Benchmark for Na3CuSnSe4 (P21/c)

Volume: calculated: r²SCAN+rVV10 24.69 Å³/atom | expt.: 25.19 Å³/atom (293 K, diffraction)